DFT results

compound  symmetry  case  experiment  theory  remark  result
chalcopyrite copper gallium sulfide  -  -1.2% (110) biaxial strain  unstrained CuGaS2 (I-42d): band gap = 2.33 eV  DFT (r2SCAN)  -  theoretical smallest direct gap 1.334 eV
Mg2PbZnTe4  Pm  +1% uniaxial strain along [100]  -  GW (G0W0 from PBEsol)  -  theoretical smallest direct gap 2.030 eV; median energy of the optical transitions 4.768 eV
B6P5As  Cm  +1.12% shear strain between [001] and [010]  -  hybrid DFT (HSE06)  -  theoretical smallest direct gap 2.073 eV
mercurous azide  P2_1/c  external pressure of 2 GPa  -  HSE06+D3  -  theoretical smallest direct gap 3.276 eV
CaAgSb  Pnma  +1.5% (001) biaxial strain  -  DFT (r2SCAN)  doubtful: the gap is so narrow that the bands may be crossed or inverted  theoretical smallest direct gap 0.438 eV
cadmium ferrite  Imma  -  CdFe2O4 (alloy, Fd-3m): smallest direct gap = 2.1 eV (film, 130 nm, optical absorption)  DFT (r2SCAN)  -  theoretical smallest direct gap 0.847 eV
α-carbon monoxide  P2_13  external pressure of 0.5 GPa  -  rev-vdW-DF2  -  theoretical smallest direct gap 5.636 eV
Tl2RbAsF6  Fm-3m  -  -  GW (G0W0 from PBEsol)  -  theoretical smallest direct gap 4.514 eV; median energy of the optical transitions 9.779 eV
K4InBrCl4  Cm  +2.4% (001) biaxial strain  -  hybrid DFT (HSE06)  -  theoretical smallest direct gap 4.105 eV
SrSe  Pm-3m  on the lattice of BaSe  unstrained SrSe (phase not stated): smallest direct gap = 4.47 eV (2 K, at X)  LDA+SOC  -  theoretical smallest direct gap 1.241 eV
C6H2F4O2  P21/c  -  -  DD-RSH-CAM  -  theoretical smallest direct gap 6.720 eV
Ag2TiCl6  R-3  -  -  evGW@r2SCAN  -  theoretical smallest direct gap 4.449 eV
KCuSe  P4/nmm  -  -  DFT-LDA  doubtful: the gap is so narrow that the bands may be crossed or inverted  theoretical smallest direct gap 0.111 eV
AcLaTl2Te3Se  C2/m  -1% (001) biaxial strain  -  DFT (r2SCAN)  -  theoretical smallest direct gap 1.752 eV
Ag2HgSiS3Se  Cm  -  -  M11  -  theoretical smallest direct gap 5.880 eV
Mg2HfGeO6  R3  under uniaxial strain of +1.2% in the [0001] direction  -  MN12-SX  -  theoretical smallest direct gap 5.879 eV
Mg2SnGeO6  C2/m  -  -  mBJ  -  theoretical smallest direct gap 4.469 eV
Sr3MoO6  C2/m  -  -  hybrid DFT (HSE06)  -  theoretical smallest direct gap 3.851 eV; median energy of the optical transitions 9.238 eV
tungsten trioxide  P-42_1m  under uniaxial strain of -0.8% in the [001] direction  unstrained WO3 (P21/c): smallest direct gap = 3.5 eV (direct optical gap, photoelectrochemical)  hybrid DFT (HSE06)  -  theoretical smallest direct gap 2.584 eV
PbCdF4  C2/m  on the lattice of PbCuF4  -  hybrid DFT (HSE06)  -  theoretical smallest direct gap 5.279 eV; hole mass (harmonic mean over directions) 3.229 m_e
CaTe2O5  C2/c  -  -  hybrid DFT (HSE06)  -  theoretical smallest direct gap 4.494 eV
Hf2Te3SeCl4  Cm  -  -  evGW0@r2SCAN  -  theoretical smallest direct gap 1.781 eV
ordered Zn0.5Cd0.5S0.25Se0.5Te0.25  Amm2  -  -  WC  -  theoretical smallest direct gap 0.256 eV
As2S2Se  R3m  -  -  B1WC  -  theoretical smallest direct gap 1.162 eV
carbon ditelluride  Cmce  external pressure of 0.5 GPa  -  HSE06+D3  -  theoretical smallest direct gap 1.353 eV
Ni2In-type barium fluoride  -  -  BaF2 (Fm-3m): smallest direct gap = 11.0 eV (far-UV reflectance)  r2SCAN+D3(BJ)  -  theoretical smallest direct gap 6.771 eV
carbon diselenide  P4_2/mnm  external pressure of 1 GPa  -  r2SCAN+D3(BJ)  -  theoretical smallest direct gap 2.146 eV
Cs2PdS2  Immm  lattice fixed to that of Cs2PdSe2  -  CAM-B3LYP  -  theoretical smallest direct gap 5.591 eV
RuBi4Br2  I4/m  -  -  HSE06+D3(BJ)  doubtful: the cell's symmetry or starting geometry may have kept it from a lower structure  theoretical smallest direct gap 1.204 eV
RbAu2As  Cmcm  lattice fixed to that of CsAu2As  -  M06-HF  -  theoretical smallest direct gap 5.966 eV
chalcopyrite zinc silicon phosphide  -  -0.8% (001) biaxial strain  unstrained ZnSiP2 (I-42d): smallest direct gap = 2.96 eV (298 K), hole mass = 0.4 m_e  hybrid DFT (HSE06)  -  theoretical smallest direct gap 2.096 eV; hole mass (harmonic mean over directions) 0.340 m_e; energy relative to the unstrained cell 1.127 meV/atom; mean in-plane stress, positive in tension -1.193 GPa
HgGaCl4  P-1  -  -  HSE06+D3(BJ)  -  theoretical smallest direct gap 3.833 eV